stannite-type CZTSe
functional: LDA
volume: 22.1 Å³/atom
experiment: volume 22.93 Å³/atom (diffraction)

WMoS2Te2 (Pm), -0.8% strain applied along the [010] axis
functional: PBE+D3(BJ)
lattice constant a: 6.020 Å
lattice constant b: 3.250 Å
lattice constant c: 13.09 Å
density: 7.774 g/cm³
mean distance to the nearest neighbour: 2.518 Å
shortest distance from W to its first shell of neighbours: 2.388 Å

Ge2Ga2Te5 (P-3m1)
functional: PET-OMat-S (machine-learned potential)
formation energy: -0.13 eV/atom

HfNbCN (P3m1)
functional: PET-OMAD-S (machine-learned potential)
elastic constant C44: 118.9 GPa
Poisson's ratio (Hill average): 0.266
longitudinal speed of sound in a polycrystal: 6.461 km/s
transverse speed of sound in a polycrystal: 3.648 km/s
elastic Debye temperature: 539.9 K

SrAl6HfO12 (C2)
functional: HSE06@PBE
calculated band gap: 5.17 eV

NiAg3 (P4/mmm), -1% strain applied along the [110] axis
functional: EAM (force field)
volume: 15.9 Å³/atom

Ba2PbHf3O9 (P4/mmm), (110) biaxial strain, ε = -0.75%
functional: PBE
energy relative to the unstrained cell: 1.807 meV/atom
mean in-plane stress, positive in tension: -2.466 GPa

wurtzite boron nitride
functional: PET-MAD-S 1.6 (machine-learned potential)
formation energy: -1.34 eV/atom
experiment: formation enthalpy -1.36 eV/atom (w-BN (wurtzitic), 298 K, derived from measured w-BN to h-BN transformation enthalpy, differential scanning calorimetry)

Cd2ZnS2Se (Imm2), -3.6% strain applied along the [010] axis
functional: PBEsol
remark: doubtful
static dielectric constant: 10.1

Ru2GeSi (P21), -3% biaxial strain in the (001) plane, other dimensions held
functional: PW91
remark: doubtful: the gap is so narrow that the bands may be crossed or inverted
calculated smallest direct gap: 0.241 eV
experiment: unstrained RuSi0.5Ge0.5 (alloy, P213): band gap 0.2 eV (electrical transport)

NiAs-type CrSb (P63/mmc), spins ferromagnetic
functional: PBE
density of states within about 0.4 eV of the Fermi level: 0.531 states/eV per atom
spin polarisation near the Fermi level: 30.06 %
largest spin moment on one atom: 2.966 μB
experiment: CrSb (B8_1 (NiAs type), P63/mmc): ordered moment 2.7 μB (for Cr, given as 2S, below Neel point, neutron diffraction)

MgZn4O5 (I-4), -2% biaxial strain in the (001) plane
functional: MACE-MPA-0 (machine-learned potential)
energy relative to the unstrained cell: 3.415 meV/atom
mean in-plane stress, positive in tension: -2.219 GPa

VSe (Fm-3m), started as rocksalt
functional: PBEsol
remark: not the ground state
volume: 17.7 Å³/atom
experiment: VSe (P63/mmc): volume 16.59 Å³/atom (diffraction)

KLaTi2O6 (Amm2), shear strain of +3.6% between the [001] and [100] directions
functional: PBEsol
remark: doubtful
hole mass (harmonic mean over directions): 1.266 m_e

In2Ga3AlN6 (Pm), (001) biaxial strain, ε = -0.75%
functional: PET-OMat-S (machine-learned potential)
energy relative to the unstrained cell: 1.396 meV/atom
mean in-plane stress, positive in tension: -2.418 GPa

Zn2SeTe (P-6m2)
functional: PBE
density of states within about 0.2 eV of the Fermi level: 0.228 states/eV per atom
mean Fermi velocity: 5.041 10⁵ m/s